| Compound | Space group | Theory | Volume [Å³ per atom] | experiment |
|---|---|---|---|---|
| copper bismuth oxide CuBiO₃ | P2₁/c | DFT-PBEsol | 13.4 | - |
| CdHg₄SSe₄ | Imm2 | PET-OMat-S (machine-learned potential) | 29.9 | - |
| Cd₂Ir₂AlSn₃ intermetallic | Cm | PET-MAD-S 1.6 (machine-learned potential) | 19.8 | - |
| L12 TaCo₃ | - | DFT-PBEsol | 11.6 | volume 12.36 Å³/atom (diffraction) |
| pyrite-type PbO₂ | - | DFT-r2SCAN | 13.0 | PbO2 (P42/mnm): volume 13.88 Å³/atom (diffraction) |
| Ag₅Cu₃ intermetallic | R3̄m | BEEF-vdW | 16.4 | - |
| BaSr2Te3 | C2/c | GAM | 42.1 | - |
| In₂Al₈N₈SbAs | P4̄ | DFT-r2SCAN | 13.6 | - |
| ScAgCrWO₈ | I4̄m2 | DFT-r2SCAN | 13.2 | - |
| Al₂SiGeO₆ | P31m | DFT-HSE06 | 11.2 | - |
| rubidium sodium zinc sulfide RbNaZnS₂ | C2/c | DFT-r2SCAN | 25.3 | - |
| BaSr2RhO5 | Immm | PET-OMat-S (machine-learned potential) | 15.5 | - |
| ZrIrGa2 | Cmcm | SevenNet-l3i5 (machine-learned potential) | 17.1 | - |
| ZnCd3Hg2S4Se2 | P1 | DFT-HSE06 | 25.8 | - |
| Si4SeS3 | C2 | rVV10 | 24.5 | - |
| Ce₄Cu₃PtIn₂ intermetallic | Amm2 | DFT-r2SCAN | 22.3 | - |
| ruthenium osmium phosphide Ru₂OsP₁₂ | P1 | DFT-r2SCAN | 15.6 | - |
| Sc₈As₄SbPSe₂ | C2/m | DFT-r2SCAN | 21.0 | - |
| Ga₄Se₃STe₂ | Cm | PET-MAD-S 1.6 (machine-learned potential) | 28.2 | - |
| antiperovskite Sr₃GeO | Pnma | DFT-PBEsol | 25.1 | volume 25.73 Å³/atom (diffraction) |
| zinc tungsten sulfide ZnWS₄ | C2/c | r2SCAN+rVV10 | 21.7 | - |
| AgAu5 | P-1 | DFT-PBEsol | 16.9 | - |
| Cu₃SbTe₄ | Pmn2₁ | PET-MAD-S 1.6 (machine-learned potential) | 28.1 | - |
| K2RhF6 | P-3m1 | DFT-r2SCAN | 14.4 | - |